Q: What does TM give for tetragonal Zr2NbAu (#123)?
A: The DOS near E_F (about ±0.2 eV) is 1.032 states/eV per atom.

In the lab, PbO2 (β, P42/mnm) shows an optical gap of 1.7 eV.
Task: estimate the revM11 result for pyrite-type lead(IV) oxide (#205).
Answer: calculated VBM–CBM gap 4.09 eV

Task: estimate the HSE06 result for orthorhombic CaPdAg (#74).
Answer: calculated VBM–CBM gap 0.00 eV

Task: estimate the r2SCAN result for MoB (I41/amd) (+1.6% biaxial strain in the (100) plane).
Answer: DOS near E_F (about ±0.2 eV) 0.332 states/eV per atom, elastic strain energy 10.33 meV atom⁻¹ and ⟨σ_∥⟩ (tension positive) 9.796 GPa

Q: What does r2SCAN give for orthorhombic IrGe2 (#58) (remark: without LO-TO splitting)?
A: The highest phonon wavenumber at q = 0 (without LO–TO splitting) is 269 cm⁻¹.

Task: estimate the HISS+SOC result for cubic InSnSb (#216).
Answer: volume per atom 30.5 A^3/atom

Task: estimate the HSE06 result for orthorhombic aluminium tetraoxycarbide (#36) (uniaxially strained by +2.25% along [001], zero transverse strain).
Answer: calculated VBM–CBM gap 5.00 eV

Q: What does LDA give for monoclinic Ag2PbBr4 (#12)?
A: The electron effective mass m* is 0.42 m_0.

As measured, FePt (P4/mmm) at ambient pressure has a volume of 13.80 Å³/atom (diffraction).
Task: estimate the SCAN result for fct iron platinum (under 12 GPa).
Answer: volume per atom 12.9 A^3/atom

Task: estimate the PBEsol result for orthorhombic Rb2CaBrClI2 (#71).
Answer: direction-averaged hole mass m_h (harmonic mean) 1.271 m_0, shear modulus (VRH average) 7.18 GPa, Hill-averaged Young's modulus 18.72 GPa, frequency of the highest optical mode at Γ in the computed cell 283.1 cm⁻¹, Hill-averaged Poisson ratio 0.303 and aggregate compressional wave velocity V_P 2.683 km/s

Q: What does PBEsol give for cubic Ba2GaTaO6 (#225) (remark: without LO-TO splitting)?
A: The highest phonon wavenumber at q = 0 (without LO–TO splitting) is 789 cm⁻¹.

In the lab, YNbO4 (M fergusonite (monoclinic), C2/c) shows a highest zone-centre phonon of 832 cm⁻¹ (Raman-active modes only, Raman spectroscopy).
Q: What does PBEsol give for cubic yttrium orthoniobate (#216) (remark: without LO-TO splitting)?
A: The highest phonon wavenumber at q = 0 (without LO–TO splitting) is 951 cm⁻¹.

Q: What does r2SCAN give for tetragonal Ga3PAs2 (#119) ((001)-plane biaxial strain: +2.4%)?
A: The elastic strain energy is 9.658 meV atom⁻¹ and the ⟨σ_∥⟩ (tension positive) is 2.939 GPa.

Q: What does r2SCAN give for monoclinic Sr3CaO8 (#3)?
A: The formation enthalpy is -2.10 eV per atom.

Task: estimate the r2SCAN+rVV10 result for hexagonal TiWS2Te2 (#187) (uniaxially strained by -1% along [11-20]).
Answer: unit-cell parameter a 3.436 Å, cell length c 13.11 Å, density 6.872 g/cc, nearest-neighbor distance averaged over all atoms 2.587 Å, shortest Te–X distance (X in the first shell) 2.708 Å and distance from Te to its farthest first-shell neighbor 2.714 Å

Q: What does PBEsol give for AgSnSb (F-43m) (remark: without LO-TO splitting)?
A: The highest phonon wavenumber at q = 0 (without LO–TO splitting) is 112 cm⁻¹.

Task: estimate the GFN1-xTB (tight binding) result for ZrSi3C4 (R3m) (remark: doubtful).
Answer: direction-averaged hole mass m_h (harmonic mean) 1.408 m_0

Q: What does r2SCAN give for rhombohedral CaSb2SnO6 (#146) (remark: doubtful; without LO-TO splitting)?
A: The highest phonon wavenumber at q = 0 (without LO–TO splitting) is 718 cm⁻¹.

Task: estimate the M05-2X result for monoclinic Sc3BiSeTe5 (#8) ((100)-plane biaxial strain: +2%).
Answer: calculated VBM–CBM gap 3.51 eV

Task: estimate the LDA result for monoclinic germanium monoarsenide (#12).
Answer: volume per atom 22.6 A^3/atom

Q: What does AM05 give for Ag3CuAl2 (P3m1)?
A: The calculated VBM–CBM gap is 0.00 eV.

Q: What does PBEsol give for orthorhombic Zr2MnB4 (#71)?
A: The formation energy referenced to the Immm phases of Zr3B4 and Mn3B4 is 232.7 meV atom⁻¹, the Hill-averaged Poisson ratio is 0.243, the aggregate compressional wave velocity V_P is 7.468 km/s, the transverse acoustic velocity v_T in polycrystalline form is 4.353 km/s and the Debye temperature derived from elastic moduli is 652.2 K.

Q: What does PBEsol give for orthorhombic YAuOSe (#67)?
A: The electron effective mass m* is 0.93 m_0.

Task: estimate the r2SCAN+SOC result for tetragonal TiPdCu (#107).
Answer: formation enthalpy -0.45 eV per atom